DFT results

Fe2Hf (space group Fd-3m, no. 227), Ta(Hf), 1 of 8 replaced
functional: SevenNet-l3i5 (machine-learned potential)
substitution energy: 0.49 eV

B4ThTi (space group Cmmm, no. 65), Hf(Th), 1 of 4 replaced
functional: DFT-PBEsol
substitution energy: 0.20 eV

GaAl2N3 (space group P3m1), neutral N vacancy (next to 1 Al and 3 Ga), 24-atom cell
functional: DFT-PBEsol
mean outward shift of the defect site's first shell of neighbours: -0.068 Å
largest shift of a host atom: 0.080 Å

double perovskite AgBa2IO6, Te(I), 1 of 4 replaced
functional: DFT-PBEsol
remark: doubtful
net spin moment of the cell: 0.248 μB
largest spin moment on one atom: 0.068 μB

HgKSb (space group P63/mmc, no. 194), Se(Sb), 12.5% Se substitution
functional: DFT-PBEsol
remark: doubtful: the moment doesn't fit the electron count, so bands are partly filled on this k-mesh
net spin moment of the cell: 0.553 μB
largest spin moment on one atom: 0.090 μB

HNi2(11-20) slab (space group R-3m, no. 166), film 3.8 angstroms in thickness
functional: DFT-PBE
density of states within about 0.2 eV of the Fermi level: 1.063 states/eV per atom
spin polarisation near the Fermi level: -67.14 %
largest spin moment on one atom: 0.627 μB

AlGa3In2N6 (space group Cm, no. 8)
functional: PET-OMat-S+D3(BJ) (machine-learned potential)
energy of formation: -0.53 eV/atom

CoFe6Pt (space group R-3m, no. 166), Fe(Pt)[0], cell size N_atoms = 32
functional: DFT (r2SCAN)
density of states within about 0.4 eV of the Fermi level: 0.412 states/eV per atom
spin polarisation near the Fermi level: -36.85 %
net spin moment of the cell: 77.44 μB
largest spin moment on one atom: 2.981 μB

N2TiZr (space group R-3m, no. 166), Vac(Zr)[0], cell size N_atoms = 28
functional: DFT-PBE
density of states within about 0.4 eV of the Fermi level: 0.306 states/eV per atom

Ag2CdLi (space group Fm-3m, no. 225)
functional: PBEsol+D3(BJ)
density of states within about 0.2 eV of the Fermi level: 0.299 states/eV per atom
mean Fermi velocity: 11.87 10⁵ m/s

indium monoarsenide(001) slab (space group Pa-3, no. 205), film 7.5 angstroms in thickness
functional: DFT-PBEsol
remark: doubtful: the cells may differ in a second way, such as a distortion that only some of them made, so their differences needn't come from the stated change
calculated smallest direct gap: 1.086 eV
measured: bulk InAs (zincblende, F-43m): band gap = 0.35 eV (300 K)

Ge2HfNbO8 (space group P422, no. 89)
functional: rev-vdW-DF2
density of states within about 0.4 eV of the Fermi level: 0.197 states/eV per atom

Al4As2PSb (space group R3m, no. 160), Ge(Sb), 1 of 4 replaced
functional: DFT-PBE
remark: doubtful: it includes the strain energy of another functional's geometry
substitution energy: 0.34 eV

TiSSe (space group P3m1), sheet, 4 layers
functional: DFT (LDA)
density of states within about 0.2 eV of the Fermi level: 0.259 states/eV per atom

NbMo2 (space group P-3m1), (10-10) surface, 13.1 Å film
functional: PET-MAD-S 1.6 (machine-learned potential)
remark: doubtful: the cells may differ in a second way, such as a distortion that only some of them made, so their differences needn't come from the stated change
surface energy: 2.13 J/m2

AsGa3Sb2(100) slab (space group I-4m2, no. 119), film 8.4 angstroms in thickness
functional: rSCAN
ionization energy: 4.81 eV

BaBiCa2N (space group P4/mmm, no. 123)
functional: PET-OMAD-S (machine-learned potential)
remark: doubtful: the cell and its end members may not have kept one structure
energy of mixing from Ba3NBi and Ca3NBi in the Pm-3m structure: 82.09 meV/atom

trinickel nitride (space group P6322, no. 182), Vac(Ni)[0], cell size N_atoms = 24
functional: DFT-PBEsol
mean outward shift of the defect site's first shell of neighbours: 0.044 Å
largest shift of a host atom: 0.058 Å

iron dichloride (space group P42/mnm, no. 136)
functional: DFT (LDA)
remark: not the ground state
volume: 18.8 Å³/atom
measured: FeCl2 (R-3m): volume = 21.91 Å³/atom (diffraction)

Ge2N8SiSn3 (space group C2/m, no. 12)
functional: DFT-PBEsol
lattice constant a: 10.46 Å
lattice constant b: 6.046 Å
lattice constant c: 6.102 Å

CoRh (space group P-6m2, no. 187), Rh(Co)[0], cell size N_atoms = 36
functional: DFT-PBE
mean outward shift of the defect site's first shell of neighbours: 0.029 Å
largest shift of a host atom: 0.030 Å

CrBr3, sheet
functional: PBE+rVV10L+U
net moment: 0.75 μB/atom

α-quartz silicon(IV) oxide(0001) slab, film 7.3 angstroms in thickness
functional: DFT-PBEsol
surface energy: 2.37 J/m2
measured: SiO2 (quartz, P3121): mean surface energy = 0.78 J/m² (powder)

marcasite-type ruthenium diantimonide (space group Pnnm, no. 58), Ru(Sb)[0], cell size N_atoms = 24
functional: DFT (r2SCAN)
calculated gap between filled and empty levels: 0.000 eV